Relaxed structures from a DFT study of interstitial Pd in CdSe (P63mc)

They can include metastable forms and reference structures, such as a clean host or a free molecule. Learned potentials proposed many of the starting structures, and made any amorphous part.

A periodic cell (Cd48PdSe48), relaxed in r2SCAN+rVV10 with forces of up to 0.11 eV/Å left:
97
Lattice="0 0 14.0861 12.9489 7.476 0 0 14.9521 0" pbc="T T T"
Cd 0.053 2.52 0.039
Cd 2.14 6.229 0.025
Cd 10.758 6.215 0.038
Cd 8.624 9.964 0.041
Cd 2.117 13.71 0.023
Cd 6.459 13.676 0.024
Cd 10.778 13.677 0.022
Cd 4.31 17.427 0.023
Cd 12.912 17.449 0.024
Cd 6.384 6.184 0.059
Cd 4.162 10.041 0.075
Cd 8.622 17.308 0.075
Se 2.15 6.228 2.667
Se 6.45 6.205 2.689
Se 4.296 9.962 2.692
Se 8.626 9.967 2.675
Se 12.944 9.96 2.674
Se 2.149 13.698 2.667
Se 6.459 13.69 2.668
Se 10.784 13.692 2.666
Se 4.311 17.429 2.665
Se 8.626 17.421 2.694
Se 12.936 17.433 2.668
Se 10.789 21.169 2.672
Cd 6.466 8.709 3.526
Cd 10.781 8.713 3.534
Cd 8.623 12.455 3.547
Cd 12.944 12.453 3.547
Cd 2.152 16.187 3.547
Cd 8.627 19.924 3.538
Cd 12.945 19.923 3.546
Cd 4.293 4.964 3.551
Cd 2.138 8.711 3.563
Cd 4.301 12.457 3.563
Cd 6.457 16.177 3.558
Cd 10.792 16.176 3.56
Se 4.305 4.97 6.191
Se 2.16 8.718 6.205
Se 6.469 8.718 6.168
Se 10.795 8.719 6.177
Se 0.007 12.447 6.188
Se 4.315 12.448 6.205
Se 8.629 12.463 6.189
Se 12.947 12.457 6.189
Se 2.159 16.185 6.19
Se 6.471 16.188 6.199
Se 10.794 16.191 6.202
Se 8.633 19.921 6.181
Cd 6.471 6.224 7.034
Cd 8.63 9.962 7.039
Cd 10.794 21.175 7.039
Cd 0.003 2.487 7.059
Cd 2.155 6.224 7.07
Cd 0.002 9.961 7.078
Cd 4.322 9.956 7.09
Cd 2.159 13.697 7.073
Cd 6.471 13.697 7.077
Cd 10.79 13.698 7.072
Cd 4.313 17.434 7.071
Cd 8.632 17.433 7.076
Se 0.011 2.489 9.698
Se 2.16 6.23 9.713
Se 6.471 6.216 9.679
Se 4.361 9.938 9.723
Se 0.012 9.963 9.721
Se 8.643 9.976 9.684
Se 2.166 13.687 9.716
Se 6.475 13.703 9.721
Se 10.79 13.708 9.714
Se 4.322 17.437 9.714
Se 8.637 17.454 9.711
Se 10.806 21.174 9.683
Cd 0.001 4.979 10.572
Cd 4.324 4.983 10.568
Cd 8.638 5.016 10.582
Cd 2.185 8.728 10.573
Cd 6.547 8.677 10.629
Cd 10.787 8.712 10.552
Cd 4.322 12.427 10.574
Cd 8.634 12.454 10.586
Cd 2.16 16.186 10.571
Cd 6.488 16.199 10.578
Cd 10.787 16.204 10.577
Cd 12.947 19.931 10.589
Pd 8.475 7.418 12.995
Se 4.277 4.961 13.217
Se 2.112 8.713 13.224
Se 10.854 8.749 13.19
Se 6.338 8.803 13.249
Se 8.619 12.439 13.232
Se 4.28 12.48 13.224
Se 12.94 12.464 13.218
Se 2.161 16.188 13.217
Se 6.452 16.168 13.227
Se 10.786 16.164 13.225
Se 8.623 19.796 13.212
Se 12.915 19.937 13.234

A periodic cell (Cd48PdSe48), relaxed in r2SCAN+rVV10 with forces of up to 0.17 eV/Å left:
97
Lattice="0 0 14.0861 12.9489 7.476 0 0 14.9521 0" pbc="T T T"
Cd 0.012 2.501 0.03
Cd 4.33 2.505 0.018
Cd 2.175 6.239 0.026
Cd 6.489 6.246 0.006
Cd 10.825 6.249 0.034
Cd 0.03 9.978 0.047
Cd 4.328 9.987 0.047
Cd 8.652 9.987 0.045
Cd 2.172 13.714 0.031
Cd 6.489 13.716 0.026
Cd 10.813 13.701 0.049
Cd 8.646 17.45 0.02
Se 6.478 6.24 2.648
Se 0.003 2.5 2.673
Se 4.316 2.495 2.661
Se 2.16 6.237 2.669
Se 10.811 6.24 2.674
Se 0.005 9.969 2.69
Se 4.328 9.964 2.691
Se 8.633 9.967 2.688
Se 2.167 13.704 2.674
Se 6.482 13.699 2.668
Se 10.794 13.71 2.691
Se 8.642 17.44 2.662
Cd 2.16 1.247 3.543
Cd 4.323 4.99 3.527
Cd 8.638 4.989 3.507
Cd 6.476 16.198 3.523
Cd 0.007 4.989 3.556
Cd 2.164 8.724 3.56
Cd 6.481 8.714 3.584
Cd 10.796 8.729 3.554
Cd 0.01 12.462 3.556
Cd 4.324 12.459 3.553
Cd 8.636 12.46 3.56
Cd 10.793 16.202 3.576
Se 2.152 1.241 6.184
Se 4.303 4.985 6.172
Se 2.148 8.723 6.203
Se 6.475 8.653 6.219
Se 10.79 8.723 6.198
Se 4.326 12.443 6.196
Se 8.63 12.45 6.204
Se 0.004 12.454 6.199
Se 12.943 12.474 6.199
Se 6.464 16.181 6.169
Se 10.745 16.22 6.211
Se 8.651 19.942 6.151
Cd 4.323 2.497 7.038
Cd 4.338 9.942 7.048
Cd 8.61 9.948 7.05
Cd 0.001 2.498 7.053
Cd 6.484 6.126 7.141
Cd 2.16 6.231 7.073
Cd 2.167 13.702 7.052
Cd 6.476 13.702 7.074
Cd 10.782 13.729 7.057
Cd 12.924 17.432 7.058
Cd 8.559 17.486 7.105
Cd 10.789 21.177 7.055
Pd 6.688 3.896 9.328
Se 0 2.504 9.699
Se 4.265 2.465 9.683
Se 2.201 6.228 9.718
Se 0.045 9.976 9.71
Se 4.311 10.019 9.7
Se 8.672 10.014 9.702
Se 2.167 13.707 9.699
Se 6.491 13.742 9.72
Se 10.834 13.692 9.708
Se 8.759 17.361 9.736
Se 10.835 21.205 9.704
Se 6.492 6.403 9.766
Cd 2.11 1.222 10.604
Cd 0.046 4.982 10.591
Cd 4.365 4.991 10.597
Cd 2.197 8.717 10.595
Cd 10.802 8.738 10.594
Cd 6.488 8.928 10.635
Cd 0.024 12.461 10.594
Cd 4.333 12.505 10.592
Cd 8.65 12.506 10.594
Cd 6.487 16.238 10.601
Cd 8.735 19.975 10.644
Cd 10.945 16.126 10.653
Se 2.17 1.254 13.241
Se 0.018 4.991 13.235
Se 4.329 4.994 13.236
Se 2.182 8.733 13.239
Se 10.799 8.737 13.236
Se 0.018 12.461 13.236
Se 4.33 12.472 13.235
Se 8.652 12.475 13.239
Se 6.487 16.207 13.238
Se 6.49 8.75 13.252
Se 10.817 16.2 13.266
Se 8.667 19.952 13.266

A periodic cell (Cd24PdSe24, charge +1, atomic moments summing to 0.8 μB), relaxed in r2SCAN+rVV10:
49
Lattice="8.6326 0 -7.0431 -4.3163 7.476 -7.0431 4.3163 7.476 7.0431" pbc="T T T"
Cd 6.473 8.662 -10.561
Se 4.307 4.989 -7.944
Se 2.137 8.705 -7.931
Se 6.47 8.719 -7.93
Cd 2.129 6.207 -7.104
Cd 6.47 6.226 -7.098
Cd 4.295 9.922 -7.07
Cd -2.107 6.243 -7.03
Cd 8.618 9.911 -6.999
Se 2.148 6.206 -4.451
Se 6.574 6.237 -4.451
Se 4.321 2.448 -4.449
Se 8.651 2.445 -4.414
Se -2.19 6.195 -4.401
Se -0.003 9.895 -4.399
Se 4.312 9.941 -4.437
Se 8.655 9.948 -4.376
Se 6.403 13.702 -4.379
Cd 4.367 4.985 -3.808
Cd 8.688 4.921 -3.584
Cd -0.013 4.978 -3.568
Cd 2.18 8.68 -3.562
Cd 6.481 8.723 -3.565
Cd 6.476 1.246 -3.521
Cd 2.142 1.291 -3.528
Cd 4.265 12.402 -3.545
Cd 8.58 12.448 -3.547
Cd -0.035 12.248 -3.239
Se 4.359 4.91 -1.092
Se 2.169 1.233 -0.895
Se -0.045 4.911 -0.924
Se 8.686 4.934 -0.94
Se 2.134 8.741 -0.927
Se 10.787 8.708 -0.882
Se 6.474 8.752 -0.929
Se 4.291 12.421 -0.913
Se -0.005 12.451 -0.7
Cd 2.03 6.247 -0.169
Cd 6.654 6.294 -0.097
Cd 8.636 9.977 -0.052
Cd 0.008 2.431 -0.004
Cd 4.309 2.483 -0.006
Cd 10.754 6.252 0.036
Cd 4.301 9.928 -0.02
Pd 4.317 5.703 1.22
Se 2.239 6.256 2.624
Se 6.385 6.253 2.65
Se 4.32 9.977 2.608
Cd 2.198 8.746 3.533

A periodic cell (Cd48PdSe48, charge +1, atomic moments summing to 0.8 μB), relaxed in r2SCAN+rVV10 with forces of up to 0.13 eV/Å left:
97
Lattice="0 0 14.0861 12.9489 7.476 0 0 14.9521 0" pbc="T T T"
Cd 6.479 6.239 0.013
Cd 10.785 6.23 0.02
Cd 4.317 9.98 0.027
Cd 8.623 9.972 0.023
Cd 2.155 13.704 0.007
Cd 6.473 13.709 0.024
Cd 10.782 13.715 0.008
Cd 8.635 17.449 0.026
Cd 12.946 17.451 0.026
Se 2.16 6.245 2.642
Se 12.941 9.971 2.642
Se 2.158 13.706 2.649
Se 4.328 17.445 2.641
Se 6.482 6.241 2.654
Se 10.789 6.232 2.662
Se 4.319 9.981 2.67
Se 8.627 9.972 2.665
Se 6.476 13.709 2.667
Se 10.791 13.711 2.65
Se 8.638 17.449 2.669
Se 12.946 17.45 2.668
Cd 2.158 1.252 3.466
Cd 0.007 4.987 3.485
Cd 4.316 4.988 3.471
Cd 8.629 4.989 3.522
Cd 2.159 8.731 3.515
Cd 6.471 8.726 3.529
Cd 10.787 8.725 3.507
Cd 0 12.469 3.516
Cd 4.314 12.472 3.525
Cd 8.639 12.464 3.515
Cd 6.478 16.201 3.518
Cd 10.792 16.197 3.525
Pd 2.177 3.761 6.016
Se 4.368 5.031 6.149
Se 2.131 16.163 6.138
Se 6.452 8.748 6.177
Se 10.756 8.709 6.163
Se 2.169 8.767 6.168
Se 8.602 12.447 6.168
Se 4.298 12.508 6.177
Se 12.895 12.475 6.151
Se 6.506 16.205 6.169
Se 10.808 16.178 6.178
Se 8.633 19.921 6.173
Se 12.912 19.931 6.168
Cd 10.772 6.228 7.075
Cd 2.111 6.348 7.136
Cd 6.581 6.302 7.109
Cd 4.315 10.017 7.074
Cd 8.614 9.965 7.072
Cd 2.107 13.593 7.132
Cd 6.467 13.72 7.067
Cd 10.657 13.739 7.136
Cd 4.376 17.371 7.118
Cd 8.661 17.439 7.072
Cd 12.945 17.447 7.072
Cd 12.837 9.922 7.155
Se 6.479 6.24 9.727
Se 10.786 6.236 9.71
Se 2.161 6.254 9.748
Se 0 9.979 9.708
Se 4.315 9.983 9.709
Se 8.626 9.973 9.708
Se 2.155 13.718 9.74
Se 6.477 13.712 9.704
Se 10.787 13.713 9.745
Se 4.328 17.444 9.734
Se 8.635 17.45 9.707
Se 12.932 9.967 9.758
Cd 2.163 1.26 10.604
Cd 0.003 4.995 10.6
Cd 4.322 4.989 10.589
Cd 6.467 8.738 10.596
Cd 10.759 8.715 10.61
Cd 2.159 8.757 10.608
Cd 4.329 12.467 10.595
Cd 8.618 12.456 10.6
Cd 6.493 16.193 10.6
Cd 10.791 16.222 10.597
Cd 8.637 19.935 10.596
Cd 12.934 19.939 10.598
Se 2.155 1.25 13.238
Se 4.319 4.99 13.228
Se 8.63 4.984 13.233
Se 2.158 8.738 13.242
Se 6.466 8.73 13.232
Se 10.777 8.722 13.242
Se 4.317 12.467 13.232
Se 8.626 12.461 13.235
Se 12.943 12.469 13.234
Se 6.484 16.198 13.235
Se 10.791 16.207 13.234
Se 12.941 19.939 13.234
Cd 2.158 6.238 14.083
Cd 12.939 9.975 14.084
Cd 4.324 17.446 14.081

A periodic cell (Cd24PdSe24, charge +3, net moment 1 μB), relaxed in HSE06 with forces of up to 0.10 eV/Å left:
49
Lattice="8.6326 0 -7.0431 -4.3163 7.476 -7.0431 4.3163 7.476 7.0431" pbc="T T T"
Pd 4.434 7.59 -13.137
Cd 4.408 4.868 -10.448
Se 4.409 4.876 -7.854
Se 2.072 8.707 -7.898
Se 6.484 8.814 -7.854
Cd 6.317 13.469 -7.171
Cd 2.319 6.246 -7.067
Cd 4.242 9.912 -7.052
Cd 6.407 6.338 -6.989
Cd 4.385 2.395 -6.888
Cd -0.06 9.946 -6.926
Se 7.031 14.017 -4.651
Se -2.401 6.484 -4.572
Se 8.679 2.422 -4.493
Se 6.417 6.229 -4.373
Se 2.145 6.283 -4.448
Se 4.399 9.909 -4.424
Se 4.233 2.495 -4.27
Se 8.715 9.915 -4.315
Se 0.104 10.025 -4.32
Cd 0.039 5.014 -3.634
Cd 8.595 5.039 -3.582
Cd 4.255 5.008 -3.477
Cd 2.234 8.717 -3.474
Cd 6.548 8.705 -3.451
Cd 2.076 1.275 -3.377
Cd 6.432 1.394 -3.447
Cd 10.839 8.658 -3.388
Cd -2.034 8.888 -3.399
Cd 3.95 12.222 -3.449
Se -0.04 5.287 -1.016
Se 8.495 4.894 -0.946
Se 4.542 12.355 -0.934
Se 4.232 4.926 -0.841
Se 6.58 8.668 -0.824
Se 2.213 8.795 -0.849
Se 0.058 12.489 -0.833
Se 1.987 1.181 -0.662
Se 10.989 8.636 -0.669
Cd -0.017 2.935 -0.095
Cd 2.422 13.494 -0.138
Cd 6.379 6.187 -0.011
Cd 2.193 6.326 0.02
Cd 4.423 9.87 0.055
Cd 0.056 9.968 0.089
Se 2.157 6.215 2.667
Se 6.478 6.308 2.654
Se 4.272 9.994 2.696
Cd 4.333 5.039 3.53

A periodic cell (Cd24PdSe24, charge +2, net moment 2 μB), relaxed in HSE06:
49
Lattice="8.6326 0 -7.0431 -4.3163 7.476 -7.0431 4.3163 7.476 7.0431" pbc="T T T"
Pd 4.337 7.5 -13.091
Cd 4.353 4.895 -10.464
Se 4.367 4.934 -7.859
Se 2.093 8.715 -7.864
Se 6.501 8.796 -7.865
Cd 2.247 6.239 -7.003
Cd 6.435 6.308 -7.007
Cd 4.278 9.903 -7.011
Cd -0.053 9.972 -6.95
Cd 8.67 10.014 -6.961
Cd 4.342 2.446 -6.944
Se 8.648 2.309 -4.491
Se -2.296 6.353 -4.489
Se 6.693 13.82 -4.504
Se 6.463 6.207 -4.383
Se 2.156 6.302 -4.381
Se 4.403 9.986 -4.388
Se 4.27 2.514 -4.314
Se 8.691 9.928 -4.327
Se 0.068 10.035 -4.321
Cd 0 5.04 -3.604
Cd 8.63 4.962 -3.608
Cd 4.394 12.485 -3.611
Cd 4.283 5.016 -3.479
Cd 6.524 8.693 -3.483
Cd 2.234 8.785 -3.476
Cd 0.081 12.521 -3.464
Cd 2.116 1.275 -3.441
Cd 6.402 1.306 -3.426
Cd -2.042 8.8 -3.427
Se 8.492 4.874 -0.962
Se -0.016 5.195 -0.959
Se 4.51 12.39 -0.964
Se 4.263 4.96 -0.84
Se 6.538 8.686 -0.844
Se 10.883 8.664 -0.755
Se 2.18 8.793 -0.838
Se 0.032 12.57 -0.767
Se 2.049 1.205 -0.743
Cd -0.024 2.799 -0.106
Cd 10.576 6.073 -0.118
Cd 2.428 13.574 -0.1
Cd 6.411 6.21 0.02
Cd 2.19 6.311 0.03
Cd 4.386 9.919 0.029
Se 2.191 6.191 2.68
Se 6.545 6.28 2.673
Se 4.297 10.005 2.681
Cd 2.203 8.671 3.587

A periodic cell (Cd24PdSe24, charge +1, net moment 1 μB), relaxed in HSE06:
49
Lattice="8.6326 0 -7.0431 -4.3163 7.476 -7.0431 4.3163 7.476 7.0431" pbc="T T T"
Pd 4.348 7.511 -11.523
Se 4.307 4.964 -7.888
Se 2.143 8.722 -7.888
Se 6.488 8.725 -7.912
Cd 6.472 6.227 -7.072
Cd 4.321 9.968 -7.08
Cd 2.155 6.226 -7.043
Se -2.126 6.212 -4.45
Se 6.478 13.693 -4.468
Se 4.295 2.528 -4.428
Se 8.633 2.537 -4.439
Se 2.13 6.246 -4.406
Se 6.447 6.244 -4.431
Se 8.654 9.932 -4.435
Se 0.06 10.005 -4.437
Se 4.345 9.983 -4.434
Cd 0.067 4.902 -3.49
Cd 4.296 5.014 -3.532
Cd 8.604 5.095 -3.506
Cd 2.197 8.736 -3.54
Cd 6.486 8.724 -3.543
Cd -2.011 8.797 -3.475
Cd 4.249 12.416 -3.48
Cd 6.335 1.269 -3.443
Cd 8.608 12.328 -3.443
Se 2.154 1.245 -0.916
Se -0.01 4.978 -0.881
Se 4.307 4.985 -0.898
Se 8.621 4.978 -0.894
Se 2.158 8.72 -0.906
Se 6.472 8.714 -0.907
Se 10.784 8.715 -0.917
Se 0.005 12.453 -0.924
Se 4.324 12.457 -0.876
Cd -0.008 2.472 -0.062
Cd 10.796 6.221 -0.09
Cd 2.147 13.708 -0.072
Cd 4.284 2.501 -0.033
Cd 2.154 6.234 -0.041
Cd 6.462 6.227 -0.04
Cd 8.629 9.929 -0.025
Cd 0.019 9.978 -0.032
Cd 4.317 9.951 -0.042
Se 2.16 6.205 2.606
Se 6.508 6.247 2.606
Se 4.314 9.944 2.602
Cd 4.344 5.017 3.48
Cd 2.176 8.689 3.488
Cd 6.476 8.729 3.486

A periodic cell (Cd24PdSe24), relaxed in HSE06:
49
Lattice="8.6326 0 -7.0431 -4.3163 7.476 -7.0431 4.3163 7.476 7.0431" pbc="T T T"
Pd 4.386 7.538 -11.733
Cd 4.337 4.987 -10.546
Se 4.307 4.971 -7.913
Se 2.14 8.714 -7.922
Se 6.486 8.718 -7.897
Cd 2.134 6.211 -7.08
Cd 6.48 6.211 -7.077
Cd 4.302 9.961 -7.086
Cd 8.631 2.416 -7.003
Cd 6.506 13.717 -7.043
Se 4.316 2.489 -4.423
Se 8.631 2.623 -4.384
Se -2.048 6.169 -4.412
Se 2.186 6.227 -4.428
Se 6.469 6.256 -4.426
Se 0.002 9.97 -4.427
Se 4.302 9.962 -4.434
Se 8.639 9.985 -4.408
Se 6.408 13.661 -4.416
Cd 2.151 8.715 -3.553
Cd 6.471 8.747 -3.558
Cd 6.462 1.263 -3.517
Cd 0.125 4.911 -3.483
Cd 4.339 4.976 -3.547
Cd 8.646 5.142 -3.483
Cd -2.114 8.74 -3.481
Cd 4.236 12.416 -3.505
Se 2.153 1.24 -0.922
Se -0.004 4.932 -0.868
Se 4.308 4.974 -0.904
Se 8.64 4.993 -0.87
Se 2.147 8.71 -0.908
Se 6.467 8.719 -0.912
Se 10.782 8.716 -0.911
Se -0.01 12.444 -0.922
Se 4.276 12.463 -0.884
Cd 4.309 9.963 -0.051
Cd 4.295 2.484 -0.025
Cd 2.141 6.218 -0.042
Cd 6.463 6.226 -0.042
Cd 8.629 9.947 -0.022
Cd 0.015 9.973 -0.002
Cd 2.1 13.724 0.006
Se 6.46 6.225 2.602
Se 2.177 6.266 2.604
Se 4.335 9.951 2.595
Cd 4.308 4.983 3.481
Cd 6.481 8.706 3.483
Cd 2.171 8.75 3.494

A periodic cell (Cd24PdSe24, charge +4), relaxed in HSE06 with forces of up to 0.19 eV/Å left:
49
Lattice="8.6326 0 -7.0431 -4.3163 7.476 -7.0431 4.3163 7.476 7.0431" pbc="T T T"
Pd 4.352 7.491 -13.182
Se 4.46 4.886 -7.864
Se 2.01 8.673 -7.884
Se 6.525 8.915 -7.871
Cd -1.715 6.094 -7.158
Cd 6.155 13.429 -7.163
Cd 2.353 6.21 -7.079
Cd 6.421 6.43 -7.074
Cd 4.205 9.828 -7.078
Cd 4.385 2.404 -6.893
Cd -0.084 9.988 -6.894
Cd 8.717 10.078 -6.893
Se 6.936 13.925 -4.657
Se 8.633 2.038 -4.648
Se -2.504 6.506 -4.645
Se 2.19 6.327 -4.46
Se 6.387 6.254 -4.453
Se 4.387 9.906 -4.456
Se 4.212 2.513 -4.281
Se 8.72 9.877 -4.28
Se 0.104 10.087 -4.284
Cd 0.328 4.854 -3.527
Cd 4.277 5.021 -3.476
Cd 8.583 5.359 -3.517
Cd 6.509 8.71 -3.461
Cd 2.223 8.755 -3.452
Cd 4.008 12.238 -3.508
Cd 2.093 1.25 -3.371
Cd 6.324 1.311 -3.424
Cd 10.863 8.642 -3.378
Cd -1.987 8.862 -3.41
Cd 8.707 12.302 -3.403
Cd 0.058 12.553 -3.38
Se 8.396 4.825 -0.983
Se -0.013 5.303 -0.992
Se 4.604 12.327 -0.988
Se 4.204 4.944 -0.852
Se 6.602 8.65 -0.84
Se 2.193 8.853 -0.832
Se 1.968 1.189 -0.659
Se 10.974 8.589 -0.66
Se 0.063 12.687 -0.667
Cd -0.064 2.951 -0.108
Cd 6.335 6.192 0.008
Cd 2.207 6.381 0.023
Cd 4.449 9.859 0.026
Se 2.211 6.195 2.67
Se 6.486 6.298 2.663
Se 4.291 9.945 2.673

A periodic cell (Cd24PdSe24, charge +2), relaxed in HSE06 with forces of up to 0.16 eV/Å left:
49
Lattice="8.6326 0 -7.0431 -4.3163 7.476 -7.0431 4.3163 7.476 7.0431" pbc="T T T"
Pd 4.366 7.502 -11.397
Se 6.494 8.727 -7.895
Se 4.316 4.968 -7.842
Se 2.154 8.731 -7.845
Cd 2.165 6.233 -7.011
Cd 6.484 6.238 -7.037
Cd 4.34 9.966 -7.043
Se 6.535 13.731 -4.451
Se 4.285 2.54 -4.402
Se 8.62 2.483 -4.424
Se -2.169 6.223 -4.44
Se 6.435 6.234 -4.403
Se 2.1 6.263 -4.379
Se 8.651 9.917 -4.41
Se 0.084 10.016 -4.41
Se 4.363 9.993 -4.402
Cd 2.147 1.262 -3.527
Cd 4.27 5.03 -3.498
Cd 8.579 5.09 -3.46
Cd 2.213 8.739 -3.49
Cd 6.483 8.707 -3.499
Cd 6.277 1.28 -3.374
Cd 0.069 4.883 -3.447
Cd -1.973 8.821 -3.448
Cd 8.586 12.265 -3.369
Cd 4.239 12.408 -3.433
Se 2.167 1.26 -0.887
Se 4.314 4.995 -0.871
Se 8.623 4.975 -0.856
Se 2.167 8.722 -0.868
Se 6.475 8.713 -0.873
Se 10.784 8.719 -0.886
Se 0.015 12.451 -0.885
Se -0.002 4.991 -0.846
Se 4.341 12.458 -0.841
Cd -0.007 2.483 -0.073
Cd 10.801 6.223 -0.095
Cd 2.16 13.719 -0.087
Cd 4.294 2.52 -0.009
Cd 2.168 6.24 -0.004
Cd 6.461 6.232 -0.008
Cd 4.325 9.946 -0.005
Cd 8.626 9.926 0.004
Cd 0.026 9.97 -0.007
Se 2.152 6.164 2.64
Se 6.528 6.253 2.638
Se 4.295 9.939 2.634
Cd 4.354 5.024 3.525
Cd 2.167 8.658 3.519

A periodic cell (Cd24PdSe24, charge +4), relaxed in DD-RSH-CAM with forces of up to 0.12 eV/Å left:
49
Lattice="8.6326 0 -7.0431 -4.3163 7.476 -7.0431 4.3163 7.476 7.0431" pbc="T T T"
Pd 4.351 7.491 -13.168
Se 4.465 4.882 -7.864
Se 2.005 8.671 -7.884
Se 6.525 8.921 -7.87
Cd -1.708 6.092 -7.163
Cd 6.149 13.424 -7.167
Cd 2.357 6.208 -7.079
Cd 6.422 6.434 -7.073
Cd 4.202 9.826 -7.077
Cd 4.391 2.401 -6.894
Cd -0.09 9.984 -6.895
Cd 8.717 10.084 -6.893
Se 8.633 2.034 -4.653
Se -2.509 6.507 -4.65
Se 6.939 13.927 -4.662
Se 2.186 6.327 -4.461
Se 6.389 6.251 -4.454
Se 4.388 9.908 -4.457
Se 4.208 2.513 -4.282
Se 8.722 9.874 -4.28
Se 0.106 10.091 -4.284
Cd 0.311 4.865 -3.535
Cd 4.276 5.022 -3.477
Cd 8.582 5.338 -3.525
Cd 6.508 8.71 -3.463
Cd 2.223 8.754 -3.453
Cd 4.026 12.247 -3.517
Cd 2.091 1.25 -3.365
Cd 6.323 1.312 -3.424
Cd 10.865 8.64 -3.372
Cd -1.985 8.863 -3.41
Cd 8.705 12.3 -3.403
Cd 0.058 12.555 -3.374
Se 8.387 4.818 -0.989
Se -0.014 5.314 -0.997
Se 4.615 12.322 -0.994
Se 4.2 4.941 -0.851
Se 6.607 8.648 -0.84
Se 2.193 8.858 -0.832
Se 0.065 12.702 -0.654
Se 1.956 1.183 -0.648
Se 10.986 8.581 -0.648
Cd -0.065 2.958 -0.114
Cd 6.333 6.189 0.01
Cd 2.206 6.384 0.024
Cd 4.452 9.858 0.027
Se 2.211 6.193 2.674
Se 6.488 6.299 2.666
Se 4.289 9.947 2.677

A periodic cell (Cd24PdSe24, charge +3, net moment 1 μB), relaxed in DD-RSH-CAM:
49
Lattice="8.6326 0 -7.0431 -4.3163 7.476 -7.0431 4.3163 7.476 7.0431" pbc="T T T"
Pd 4.426 7.586 -13.127
Cd 4.409 4.864 -10.445
Se 4.413 4.873 -7.852
Se 2.069 8.705 -7.898
Se 6.485 8.817 -7.853
Cd 6.304 13.464 -7.176
Cd 2.324 6.245 -7.066
Cd 4.24 9.91 -7.052
Cd 6.407 6.341 -6.987
Cd 4.389 2.392 -6.888
Cd -0.064 9.942 -6.927
Se 7.022 14.011 -4.651
Se -2.407 6.484 -4.579
Se 8.679 2.411 -4.506
Se 6.419 6.225 -4.371
Se 2.143 6.281 -4.448
Se 4.401 9.91 -4.424
Se 4.231 2.494 -4.27
Se 8.717 9.914 -4.316
Se 0.106 10.028 -4.32
Cd 0.03 5.02 -3.64
Cd 8.596 5.027 -3.588
Cd 4.254 5.008 -3.477
Cd 2.235 8.716 -3.475
Cd 6.549 8.702 -3.452
Cd 3.966 12.229 -3.457
Cd 2.073 1.276 -3.374
Cd 6.432 1.397 -3.447
Cd 10.839 8.658 -3.384
Cd -2.033 8.889 -3.399
Se 8.483 4.889 -0.952
Se -0.041 5.302 -1.023
Se 4.557 12.349 -0.941
Se 4.229 4.922 -0.84
Se 6.584 8.668 -0.824
Se 2.214 8.8 -0.848
Se 0.061 12.509 -0.818
Se 1.975 1.175 -0.654
Se 11 8.63 -0.66
Cd -0.016 2.947 -0.103
Cd 2.438 13.492 -0.143
Cd 6.375 6.187 -0.009
Cd 2.192 6.33 0.021
Cd 4.426 9.869 0.057
Cd 0.056 9.975 0.087
Se 2.155 6.216 2.671
Se 6.479 6.311 2.657
Se 4.27 9.996 2.701
Cd 4.332 5.042 3.537

A periodic cell (Cd24PdSe24, charge +2, net moment 2 μB), relaxed in DD-RSH-CAM:
49
Lattice="8.6326 0 -7.0431 -4.3163 7.476 -7.0431 4.3163 7.476 7.0431" pbc="T T T"
Pd 4.337 7.499 -13.084
Cd 4.352 4.895 -10.465
Se 4.369 4.931 -7.858
Se 2.089 8.714 -7.864
Se 6.502 8.799 -7.865
Cd 2.252 6.238 -7.001
Cd 6.433 6.312 -7.005
Cd 4.276 9.9 -7.01
Cd -0.059 9.969 -6.95
Cd 8.67 10.021 -6.961
Cd 4.349 2.442 -6.945
Se 8.647 2.31 -4.5
Se -2.297 6.353 -4.497
Se 6.69 13.819 -4.511
Se 6.463 6.205 -4.381
Se 2.155 6.302 -4.379
Se 4.404 9.987 -4.387
Se 4.269 2.512 -4.314
Se 8.693 9.928 -4.327
Se 0.068 10.037 -4.321
Cd -0.005 5.044 -3.61
Cd 8.63 4.956 -3.613
Cd 4.398 12.487 -3.616
Cd 4.283 5.015 -3.479
Cd 6.524 8.691 -3.483
Cd 2.235 8.785 -3.477
Cd 0.082 12.523 -3.458
Cd 2.114 1.276 -3.437
Cd 6.402 1.306 -3.427
Cd -2.042 8.8 -3.428
Se 8.475 4.865 -0.97
Se -0.016 5.214 -0.966
Se 4.527 12.381 -0.972
Se 4.262 4.957 -0.839
Se 6.541 8.685 -0.843
Se 2.179 8.797 -0.838
Se 0.033 12.586 -0.756
Se 2.036 1.198 -0.734
Se 10.898 8.655 -0.744
Cd -0.023 2.819 -0.113
Cd 10.559 6.062 -0.123
Cd 2.446 13.565 -0.107
Cd 6.407 6.21 0.022
Cd 2.192 6.315 0.032
Cd 4.388 9.916 0.031
Se 2.191 6.191 2.685
Se 6.545 6.281 2.676
Se 4.295 10.005 2.685
Cd 2.204 8.67 3.594
